PBE predicts that Al2 Ba1 Hf1 O6 [#146] (at the lattice parameters of BaFe2HfO6) has a mean distance to the nearest neighbour of 1.970 Å and a mean distance from the Al site to its first shell of neighbours of 2.005 Å. PBE+D3(BJ) gives Al3PAs2 [P3m1] a calculated band gap of 1.45 eV. CHGNet 0.3.0 (machine-learned potential) predicts that Pr2CuO4 [I4/mmm] (-3% uniaxial strain along [100]) has a volume of 14.2 Å³ per atom. When unstrained Pr2CuO4 (I4/mmm) is measured, the volume is 13.69 Å³/atom (diffraction). PBE gives antifluorite K2ReBr6 ((111) biaxial strain, ε = -1%) (remark: not the ground state) a largest spin moment on one atom of 1.932 μB, an energy relative to the unstrained cell of 0.483 meV/atom and a mean in-plane stress, positive in tension of -0.233 GPa. PET-MAD-S 1.6 (machine-learned potential) predicts that Ga2AlAs2Sb [I-4m2] (+1% biaxial strain in the (001) plane, other dimensions held) (remark: without LO-TO splitting) has a highest zone-center phonon of 353 cm⁻¹. WC gives tetragonal perovskite KNbO3 (-2.25% uniaxial strain parallel to [110]) an electron effective mass of 0.37 electron masses. AM05 gives cubic PbHfO3 [#221] (optimization started from an orthorhombic Pmmm cell) (remark: doubtful: it includes the strain energy of another functional's geometry) an energy relative to the Pm-3m structure of -0.01 meV/atom. PBE0@PBE gives chalcopyrite AgGaSe2 [I-42d] (+1.6% uniaxial strain along [100], other dimensions held) a calculated band gap of 1.85 eV. In the lab, unstrained AgGaSe2 (I-42d) shows a band gap of 1.83 eV (direct). PBE predicts that Hf1 O8 Ti2 V1 [#65] ((010) biaxial strain, ε = -0.8%) has a largest spin moment on one atom of 0.827 μB. PBE predicts that Nb2 O5 [#139] has a calculated band gap of 0.90 eV. Measurements on Nb2 O5 (orthorhombic, Pbam) find a band gap of 3.5 eV. PBEsol gives chalcopyrite MgSiN2 (+3% uniaxial strain parallel to [110]) an energy relative to the unstrained cell of 5.026 meV/atom and a uniaxial stress, positive in tension of 5.080 GPa. PBE predicts that MgCdZn2Te4 [Pm] (-0.75% biaxial strain in the (001) plane) has a lattice constant a of 6.314 Å, a lattice constant b of 4.460 Å, a lattice constant c of 9.098 Å, a density of 5.043 g/cm³, a mean distance to the nearest neighbour of 2.708 Å and a shortest distance from Zn to its first shell of neighbours of 2.672 Å. PBE+U gives Cs2 F6 K1 V1 [#166] a volume of 19.7 Å³ per atom. In the lab, Cs2 F6 K1 V1 (Fm-3m) shows a volume of 18.51 Å³/atom (diffraction). mBJ predicts that Hg1 Mg1 Se2 [#156] has a calculated smallest direct gap of 1.118 eV. PET-OMat-S (machine-learned potential) predicts that Na2 Nb1 O6 Ta1 [#146] ((0001) biaxial strain, ε = -0.75%) has a lowest optical phonon at the zone centre (negative if imaginary) of 132.3 cm⁻¹. GFN1-xTB (tight binding) gives zinc-blende SiC (at a pressure of 5 GPa) a volume of 11.0 Å³ per atom. In the lab, SiC (F-43m) at ambient pressure shows a volume of 10.35 Å³/atom (diffraction).